* Mg2YPt2 (I4/mmm): r2SCAN meta-GGA density 8.841 g/cm³, average nearest-neighbour interatomic distance 2.759 Å, cell length a 3.990 Å, c-axis length 12.45 Å, first-shell ⟨d⟩ at the Pt site 2.661 Å
* SnAu₂SSe₂ (Cmc2₁, orthorhombic): r2SCAN meta-GGA density 6.494 g/cm³, average nearest-neighbour interatomic distance 2.426 Å, cell length a 13.83 Å, unit cell dimension b 8.296 Å, c-axis length 6.264 Å, mean distance between the gold site and the 4 closest atoms 2.782 Å
* CuAu3F8 (C2/m): r2SCAN+D3(BJ) density 7.847 g/cm³, average nearest-neighbour interatomic distance 2.008 Å, cell length a 11.71 Å, unit cell dimension b 5.685 Å, c-axis length 5.945 Å, lattice parameter β (conventional cell) 120.4 °
* Zn₃Hg₂CdS₆ (Pmm2, orthorhombic): r2SCAN meta-GGA density 5.550 g/cm³, average nearest-neighbour interatomic distance 2.413 Å, cell length a 3.961 Å, unit cell dimension b 3.963 Å, c-axis length 17.19 Å, mean distance between the sulfur site and the 4 closest atoms 2.448 Å
* Cd₃SnSeTe₃ (R3m, rhombohedral): DFT (PBEsol) density 7.160 g/cm³, average nearest-neighbour interatomic distance 2.952 Å, cell length a 4.223 Å, c-axis length 41.34 Å, first-shell ⟨d⟩ at the Cd site 2.944 Å
* ThCa₂Te₂S₂ (Cmmm, orthorhombic): r2SCAN meta-GGA density 4.776 g/cm³, average nearest-neighbour interatomic distance 2.937 Å, cell length a 8.215 Å, unit cell dimension b 12.60 Å, c-axis length 4.244 Å, avg. distance from Te to its 4 NNs 3.133 Å
* InAlAsBi (Pmmn): DFT (PBEsol) density 7.396 g/cm³, average nearest-neighbour interatomic distance 2.717 Å, cell length a 3.814 Å, unit cell dimension b 5.676 Å, c-axis length 8.829 Å, mean distance between the bismuth site and the 7 closest atoms 3.178 Å
* Ga₃BN₂P₂ (P4̄m2, tetragonal): r2SCAN meta-GGA density 4.794 g/cm³, average nearest-neighbour interatomic distance 1.993 Å, cell length a 3.357 Å, c-axis length 9.527 Å, first-shell ⟨d⟩ at the Ga site 1.987 Å
* RuAu3 (Cmmm): r2SCAN meta-GGA density 17.39 g/cm³, average nearest-neighbour interatomic distance 2.726 Å, cell length a 5.943 Å, unit cell dimension b 8.156 Å, c-axis length 2.726 Å, mean distance between the gold site and the 12 closest atoms 2.861 Å
* ordered SbIn₀.₅Ga₀.₅S₃ (R3, rhombohedral): r2SCAN meta-GGA density 4.303 g/cm³, average nearest-neighbour interatomic distance 2.478 Å, cell length a 6.820 Å, c-axis length 17.83 Å, avg. distance from In to its 6 NNs 2.656 Å, avg. distance from Ga to its 6 NNs 2.521 Å
* AlCuBe₂Te₄ (I4̄2m, tetragonal): r2SCAN meta-GGA density 5.138 g/cm³, average nearest-neighbour interatomic distance 2.506 Å, cell length a 5.839 Å, c-axis length 11.73 Å, mean distance between the aluminum site and the 4 closest atoms 2.620 Å
* bcc Mo, +0.5% [110] uniaxial strain: r2SCAN meta-GGA density 10.18 g/cm³, average nearest-neighbour interatomic distance 2.723 Å, minimum first-shell coordination distance d_min of Mo 2.723 Å, distance from Mo to its farthest first-shell neighbor 2.736 Å, average Poisson strain -0.147 % [observed: unstrained Mo (Im-3m): density 10.222 g/cm³ (298 K, directly measured density)]
* CrF₆ (R3̄, rhombohedral), 2 GPa: r2SCAN+rVV10 density 3.558 g/cm³, average nearest-neighbour interatomic distance 1.724 Å, minimum first-shell coordination distance d_min of Cr 1.724 Å, distance from Cr to its farthest first-shell neighbor 1.724 Å
* VHf₂C (P6₃/mmc, hexagonal): r2SCAN meta-GGA density 10.85 g/cm³, average nearest-neighbour interatomic distance 2.441 Å, cell length a 3.215 Å, c-axis length 14.36 Å, mean distance between the hafnium site and the 3 closest atoms 2.277 Å
* K5RbAu4BrCl (Imm2): r2SCAN meta-GGA density 5.340 g/cm³, average nearest-neighbour interatomic distance 3.371 Å, cell length a 5.547 Å, unit cell dimension b 5.568 Å, c-axis length 23.84 Å, avg. distance from Rb to its 8 NNs 3.459 Å
* ordered Ba₀.₅SrCa₁.₅SiCl₂ (C2, monoclinic): r2SCAN meta-GGA density 2.914 g/cm³, average nearest-neighbour interatomic distance 2.968 Å, cell length a 7.574 Å, unit cell dimension b 13.18 Å, c-axis length 7.564 Å, lattice parameter β (conventional cell) 107.9 °
* Ca4La3YZn4 (Cm): r2SCAN meta-GGA density 4.269 g/cm³, average nearest-neighbour interatomic distance 3.110 Å, cell length a 10.34 Å, unit cell dimension b 10.34 Å, c-axis length 7.226 Å, lattice parameter β (conventional cell) 111.0 °
* Zn₂Zr₆P (P6̄2m, hexagonal): r2SCAN meta-GGA density 6.587 g/cm³, average nearest-neighbour interatomic distance 2.791 Å, cell length a 7.437 Å, c-axis length 3.731 Å, mean distance between the zinc site and the 9 closest atoms 2.899 Å
* InAu₂PdSb₂ (P4̄m2, tetragonal): r2SCAN meta-GGA density 10.31 g/cm³, average nearest-neighbour interatomic distance 2.822 Å, cell length a 4.673 Å, c-axis length 6.333 Å, mean distance between the palladium site and the 4 closest atoms 2.824 Å
* Cd₄BeSTe₄ (Imm2, orthorhombic): HSE06 hybrid DFT density 5.501 g/cm³, average nearest-neighbour interatomic distance 2.602 Å, cell length a 4.354 Å, unit cell dimension b 22.52 Å, c-axis length 6.164 Å, mean nearest-neighbour distance of Be 2.426 Å
* TiAl2 (P63/mmc): r2SCAN meta-GGA density 3.566 g/cm³, average nearest-neighbour interatomic distance 2.671 Å, cell length a 5.115 Å, c-axis length 8.371 Å, mean distance between the titanium site and the 16 closest atoms 3.031 Å [observed: TiAl2 (I41/amd): density 3.512 g/cm³ (X-ray density)]
* In₆P₂AsSb₃ (P3m1, trigonal): r2SCAN meta-GGA density 5.347 g/cm³, average nearest-neighbour interatomic distance 2.668 Å, cell length a 4.419 Å, c-axis length 21.87 Å, mean distance between the indium site and the 4 closest atoms 2.719 Å
* Al₂GaAs₃ (Imm2, orthorhombic): DFT (PBEsol) density 4.221 g/cm³, average nearest-neighbour interatomic distance 2.457 Å, cell length a 4.015 Å, unit cell dimension b 12.04 Å, c-axis length 5.671 Å, mean distance between the arsenic site and the 4 closest atoms 2.457 Å
* PbGe₃ (R3m, rhombohedral): r2SCAN meta-GGA density 6.471 g/cm³, average nearest-neighbour interatomic distance 2.554 Å, cell length a 4.238 Å, c-axis length 42.08 Å, mean distance between the lead site and the 4 closest atoms 2.683 Å
* In3AlAs2P2 (P3m1): r2SCAN meta-GGA density 4.717 g/cm³, average nearest-neighbour interatomic distance 2.525 Å, cell length a 4.160 Å, c-axis length 13.70 Å, mean distance between the phosphorus site and the 4 closest atoms 2.555 Å
* SnInCu₂Sb₂ (R3m, rhombohedral): DFT (PBEsol) density 7.611 g/cm³, average nearest-neighbour interatomic distance 2.687 Å, cell length a 4.664 Å, c-axis length 20.99 Å, mean distance between the copper site and the 8 closest atoms 2.783 Å
* AuMoZr₂ (Fm3̄m, cubic): r2SCAN meta-GGA density 10.35 g/cm³, average nearest-neighbour interatomic distance 2.915 Å, cell length a 6.731 Å, mean distance between the zirconium site and the 8 closest atoms 2.915 Å
* corundum-type Ga₂O₃: r2SCAN meta-GGA density 6.457 g/cm³, average nearest-neighbour interatomic distance 1.925 Å, cell length a 4.985 Å, c-axis length 13.44 Å, shortest distance between gallium and a neighbouring atom 1.925 Å [observed: density 6.44 g/cm³ (corundum, calculated from unit cell), a = 4.982, c = 13.433 Å (powder)]
* Gd4P3Sb (Cmmm): DFT (PBEsol) density 7.237 g/cm³, average nearest-neighbour interatomic distance 2.849 Å, cell length a 8.205 Å, unit cell dimension b 11.57 Å, c-axis length 4.077 Å, mean distance between the gadolinium site and the 6 closest atoms 2.894 Å
* Ru₂BaS₄O₂ (C2, monoclinic): DFT (PBEsol) density 4.675 g/cm³, average nearest-neighbour interatomic distance 2.165 Å, cell length a 5.960 Å, unit cell dimension b 9.942 Å, c-axis length 6.071 Å, lattice parameter β (conventional cell) 99.28 °
* PbAlP (P3m1, trigonal): r2SCAN meta-GGA density 5.684 g/cm³, average nearest-neighbour interatomic distance 2.498 Å, cell length a 3.788 Å, c-axis length 12.47 Å, mean distance between the lead site and the 4 closest atoms 3.363 Å
* CuIrWMo (F222, orthorhombic): r2SCAN meta-GGA density 15.58 g/cm³, average nearest-neighbour interatomic distance 2.639 Å, avg. distance from W to its 12 NNs 2.727 Å, avg. distance from Mo to its 12 NNs 2.727 Å